When unstrained SrCl2 (Fm-3m) is measured, the band gap is 7.5 eV. Calculations on fluorite-type strontium chloride (uniaxial strain ∥ [110]: -0.8%) with HISS+SOC yield a calculated lowest direct bandgap of 7.438 eV.

With HSE06 hybrid DFT, we obtain for trigonal Pt₇Ni₂ in P3̄1m a wavenumber of the lowest-lying optical phonon at the Brillouin zone centre (negative if imaginary) of 66.45 cm^-1.

Calculations on Ag2CdSiS4 in Pmn21 with r2SCAN meta-GGA yield a wavenumber of the lowest-lying optical phonon at the Brillouin zone centre (negative if imaginary) of 31.54 cm^-1, a mean high-frequency relative permittivity of 5.768 and a n∞ (orientational average) of 2.402.

Calculations on triclinic TlHHfF₆ in P1 with DFT (PBEsol) (remark: doubtful) yield a lattice parameter along the a axis of 5.127 Å and a b of 5.555 Å.

In experiments on unstrained Sb2Se3 (Pnma), the volume is 26.92 Å³/atom (diffraction). Calculations on orthorhombic antimony selenide (uniaxial strain ∥ [001]: +1%) with rVV10 yield a volume per atom of 28.9 Å^3/atom.

With HSE06 hybrid DFT, we obtain for monoclinic Na₂TlInBr₄ in P2/m (uniaxial strain ∥ [100]: +3%) a calculated lowest direct bandgap of 3.369 eV, an E(ε) − E(0) of 1.414 meV/atom and a σ (uniaxial, tension positive) of 0.472 GPa.

Calculations on cubic RhAu₃ in Pm3̄m with RPA@PBEsol (remark: doubtful: it includes the strain energy of another functional's geometry) yield an enthalpy of mixing ΔH_mix with respect to pure Fm3̄m gold and Fm3̄m rhodium of 153.8 meV/atom.

Calculations on tetragonal Ca₄BiSeSI in I4̄m2 with HSE06 hybrid DFT (remark: doubtful: the cell and its end members may not have kept one structure) yield a ΔE_mix vs. I4/mmm Ca₄BiSe₂I and I4/mmm Ca₄BiS₂I of -2.200 meV/atom.

Calculations on monoclinic Rb₂KPdCl₅F in Cm with PET-MAD-S 1.6 (machine-learned potential) yield a maximum phonon frequency at Γ (simulation cell) of 447.2 cm^-1 and a ΔE_mix vs. I4/m Rb₂KPdF₆ and I4/m Rb₂KPdCl₆ of -1.996 meV/atom.

Calculations on monoclinic In₃GaPSb₃ in Pm with SOGGA yield a wavenumber of the lowest-lying optical phonon at the Brillouin zone centre (negative if imaginary) of 19.50 cm^-1.

Calculations on trigonal RuCoNiAl₃ in P3m1 with DFT (PBEsol) yield a volume per atom of 12.1 Å^3/atom.

With r2SCAN meta-GGA, we obtain for rhombohedral H₄PbNCl₃ in R3 (remark: without LO-TO splitting) an ω_max(Γ) of 3419 cm^-1.

With r2SCAN meta-GGA, we obtain for cubic Ba₂HfPtO₆ in Fm3̄m (remark: doubtful) a hole effective mass (harmonic mean over directions) of 2.021 m_e.

Calculations on In3Ga2AlP6 in C222 (on the lattice of In3Ga2AlAs6) with PBEsol+D3 yield a calculated lowest direct bandgap of 0.467 eV.

Calculations on W2Ga in Fmmm with DFT-LDA (remark: doubtful: the average over energy may be far from the value at the Fermi level itself, and can even change the other way) yield an electronic DOS in a window of about ±0.4 eV centered on the Fermi energy of 0.664 states/eV per atom.

With DFT (PBEsol), we obtain for cubic NbNiAl in F4̄3m an aggregate compressional wave velocity VP of 6.605 km/s, a shear sound speed (polycrystalline) of 3.669 km/s and an elastic-constant Debye temperature TD of 487.1 K.